DFT results

Within GGA-PBEsol, MgLaLuS4 (magnesium lanthanum lutetium sulfide) in I4mm is found to have a calculated bandgap energy of 1.6 eV.
Within MACE-MPA-0 (machine-learned potential), the Mn-Ni-Cd-Ga compound Mn2Ni4CdGa in R-3m is found to have a c44 of 41.80 GPa, a Poisson's ratio (Voigt–Reuss–Hill average) of 0.367, an isotropic aggregate V_P of 4.772 km/s, a polycrystalline transverse sound velocity of 2.184 km/s and a Debye temperature derived from elastic moduli of 310.9 K.
Within HSE06@PBE, Ga8As7P in P3m1 (ε_biax = -2.4% in the (0001) plane) is found to have a calculated bandgap energy of 1.5 eV.
Within TPSS, Mg14AgSb (magnesium silver antimonide) in P-6m2 (under uniaxial strain of -1% in the [0001] direction) is found to have a mean density of states in a window of roughly ±0.4 eV centred on E_F of 0.385 states/eV per atom.
the Rh-Al compound RhAl in Pm-3m (using the RhIn cell parameters) was studied in PBEsol+SOC, where its calculated bandgap energy equals 0.0 eV.
Within rVV10, Sc2Se2Te in R-3m is found to have a c33 of 46.30 GPa, a c44 of 9.58 GPa and a hole effective mass (harmonic mean over directions) of 0.264 m_0.
SnCSi2O8 in P3m1 (at 4.5 GPa) was studied in HSE06@PBE, where its calculated bandgap energy equals 5.0 eV.
Within GGA-PBE, Cs2LiVO4 (cesium lithium vanadium oxide) in Cmc21 (ε_biax = +2% in the (001) plane) (remark: doubtful) is found to have a CBM effective mass of 4.47 m_0.
Within GLLB-SC, GeSiO4 in P21 is found to have a calculated bandgap energy of 8.0 eV.
In2GaP2As in P3m1 was studied in GGA-PBEsol, where its shear modulus (VRH average) equals 33.35 GPa, its aggregate Young's modulus Y (VRH) equals 85.60 GPa, its c11 equals 114.0 GPa, its c12 equals 42.29 GPa, its c13 equals 37.08 GPa and its c33 equals 132.0 GPa.
cubic SrTiO3 was studied in GGA-PBE, where its CBM effective mass equals 0.59 m_0. In experiments on it, the electron mass is 1.8 mₑ (roughly, a density-of-states mass, at light doping, below 9 K, from the electronic specific heat, on Nb-doped single crystals).
Within PBE+U, V6ReO12 in R-3 is found to have a largest single-site spin moment (m_max) of 1.870 Bohr magnetons.
CoWP (cobalt tungsten phosphide) in Pnma (under uniaxial strain of -0.5% in the [010] direction) was studied in CHGNet 0.3.0 (machine-learned potential) (remark: doubtful: it relaxed to a cell whose proportions differ from the given one's by over 8%), where its average volume per atom equals 12 Å³ per atom.
Within GGA-PBEsol, the Mo-Co-Ni compound MoCo8Ni in P3m1 is found to have a mean density of states in a window of roughly ±0.2 eV centred on E_F of 0.991 states/eV per atom, a spin polarization P close to the Fermi level of -48.04 % and a largest single-site spin moment (m_max) of 1.656 Bohr magnetons.
Zr2WMo3N6 (zirconium tungsten molybdenum nitride) in P3m1 (ε_biax = -2% in the (11-20) plane) was studied in r²SCAN, where its strain along the (11-20) plane normal equals 1.632 %.
Ta2O3Se in P3m1 was studied in optB88-vdW, where its formation energy from the elements equals -2.0 eV per atom.
TiMoCSi in R3m was studied in r²SCAN, where its average volume per atom equals 13 Å³ per atom.
Within rev-vdW-DF2, CdZn6O7 (cadmium zinc oxide) in R3m (remark: doubtful: it includes the strain energy of another functional's geometry) is found to have a formation energy from the elements of -1.5 eV per atom.
Fe3SnGe (iron tin germanide) in R3m was studied in optB86b-vdW, where its magnetization M equals 1.2 μB per atom.
MgTiO3 (magnesium titanium oxide) in P4mm (using the MgHfO3 cell parameters) was studied in LDA, where its calculated direct band gap equals 3.019 eV. Experiment gives unstrained MgTiO3 (geikielite, R-3) a band gap of 3.7 eV.
AlBSb2 in R3m was studied in LDA (VWN) (remark: doubtful), where its mean density of states in a window of roughly ±0.2 eV centred on E_F equals 0.051 states/eV per atom.
Within GGA-PBE, tetrataenite (NiFe) (at a pressure of 15 GPa) is found to have an average volume per atom of 11 Å³ per atom. Experimentally, NiFe (P4/mmm) at ambient pressure has a volume of 11.49 Å³/atom (diffraction).
Rb2MnTe2 (rubidium manganese telluride) in Ibam was studied in WC, where its calculated bandgap energy equals 0.8 eV.
CaH12O6I2 in P321 was studied in AM05, where its calculated direct band gap equals 3.483 eV.